Simulation summary

[GGA-PBEsol] CsRbBrI (P4/mmm), -3% uniaxial strain along [100] (remark: without LO-TO splitting): maximum zone-center phonon frequency (no LO-TO splitting) = 89 cm⁻¹
[GGA-PBEsol] K2YBiS4 (P2/m): volume per atom = 25.8 Å3/atom
[r2SCAN meta-GGA] MgIn2SnN4 (I-42m): bulk elastic modulus = 137 GPa
[HSE06 hybrid DFT] InTaO4 (Cmcm), -1.6% biaxial strain parallel to (001): electron band mass = 0.56 m0
[GGA-PBEsol] PtPdSi2 (Fm-3m): enthalpy of formation = -0.36 eV/atom
[MACE-MPA-0 (machine-learned potential)] Sr2Cu3O5 (Cmmm): volume per atom = 13.6 Å3/atom
[r2SCAN+D3(BJ)] nitronium nitrate (N2O5) (P63/mmc), at 0.5 GPa (remark: doubtful): harmonic average of the effective mass of holes over crystal directions = 3.095 m0
[BLYP] Sr2InBi5 (Cmmm) (remark: without LO-TO splitting): maximum zone-center phonon frequency (no LO-TO splitting) = 99 cm⁻¹
[r2SCAN-L] WCu3 (Fm-3m): electronic DOS in a window of about ±0.2 eV centered on the Fermi energy = 0.616 states/eV per atom, mean Fermi velocity ⟨vF⟩ = 3.330 10⁵ m/s
[HSE06 hybrid DFT] AlGa3Sn4O14 (P1), lattice fixed to that of AlGa3Ge4O14 (remark: doubtful: a control may not isolate what it is meant to, or may not be quite as described): calculated direct band gap = 2.983 eV
[DD-PBE0] CaPbSeO6 (P312): calculated direct band gap = 3.811 eV
[GGA-PBEsol] UPt (Cmcm) (remark: doubtful: a label or description may not fit the structure that was computed): lowest zone-center optical phonon frequency (negative if imaginary) = 65.21 cm⁻¹
[HSE06 hybrid DFT] KRb2Ag3O6 (C2/m), C2/m chemical order, 67% hetero-pairs: mass density = 5.063 g cm⁻³, average nearest-neighbor distance ⟨dNN⟩ = 2.228 Å, lattice constant a = 9.714 Å, cell length b = 12.00 Å, unit-cell parameter c = 8.195 Å, lattice angle β of the conventional cell = 120.1 degrees
[r2SCAN meta-GGA] Sn6GeSi3 (R3m), +1.5% biaxial strain parallel to (0001) (remark: doubtful: the k-mesh, or the interpolation on it, may be too coarse): electronic DOS in a window of about ±0.2 eV centered on the Fermi energy = 0.071 states/eV per atom
[N12] HfTaSeTe3 (Pm), +1% biaxial strain parallel to (001): electronic DOS in a window of about ±0.2 eV centered on the Fermi energy = 0.488 states/eV per atom
[DFT-LDA] Mn3WO6 (R-3), -1% uniaxial deformation along [11-20] (remark: not the ground state): maximum local spin moment = 4.256 μ_B; vs measured: unstrained Mn3WO6 (Ni3TeO6-type, R3): ordered moment = 4.4 μB (for Mn, 5 K, neutron powder diffraction)
[HSE06 hybrid DFT] Nb2MoReTe8 (P3m1): calculated VBM–CBM gap = 0.00 eV
[GGA-PBEsol] Na2Al2As3 (P21/c): lowest zone-center optical phonon frequency (negative if imaginary) = 32.56 cm⁻¹
[vdW-DF2] Mo3VS8 (Pmm2): enthalpy of formation = -0.94 eV/atom
[PET-OMAD-S (machine-learned potential)] Au2Ag4Sn3 (P-1): bulk elastic modulus = 82 GPa
[EV93] C14H12O8S4 (P-1), +2% biaxial strain in the (001) plane: calculated direct band gap = 1.100 eV
[optPBE-vdW] NiCo6Ag (P4/mmm), at 3 GPa: electronic DOS in a window of about ±0.2 eV centered on the Fermi energy = 1.214 states/eV per atom, spin polarization around the Fermi energy = -76.25 %, maximum local spin moment = 1.685 μ_B
[EAM (force field)] TiMoCo6 (P-6m2): volume per atom = 12.4 Å3/atom
[r2SCAN meta-GGA] CaLaY2Te4 (P2/m), +1.6% [001] uniaxial strain, lateral dimensions fixed: average nearest-neighbor distance ⟨dNN⟩ = 3.127 Å, smallest first-neighbour distance of yttrium = 3.085 Å, longest Y–neighbour distance in the first coordination sphere = 3.165 Å